| Formula | Space group | System | lab value | Functional | Remark | Result |
|---|---|---|---|---|---|---|
| InB5AsSb5 | P3m1 | - | - | WC | - | DOS within ~0.4 eV of EF 0.102 states/eV per atom |
| Hf3VRh4 | I4/mmm | - | - | GGA-PBEsol | doubtful | DOS within ~0.2 eV of EF 0.915 states/eV per atom; maximum atom-resolved spin moment 1.971 μB |
| MgGaF5 | C2/c | - | - | r²SCAN | - | atomic volume 11.7 Å³ per atom |
| Y4BiS3 | I4/mmm | - | - | r2SCAN+SOC | - | calculated energy gap 0.00 eV |
| TiBi | P2_13 | - | - | HSE | - | incompressibility 101 GPa |
| RbTlZn2Bi2 | P-3m1 | - | - | r²SCAN | - | atomic volume 33.3 Å³ per atom |
| Y2AuAg3 | P4mm | - | - | TM | - | calculated energy gap 0.00 eV |
| lead dioxide (PbO2) | Pnma | uniaxial [010] strain of +1% | unstrained PbO2 (P42/mnm): volume 13.87 Å³/atom (diffraction) | GGA-PBEsol | - | atomic volume 13.4 Å³ per atom |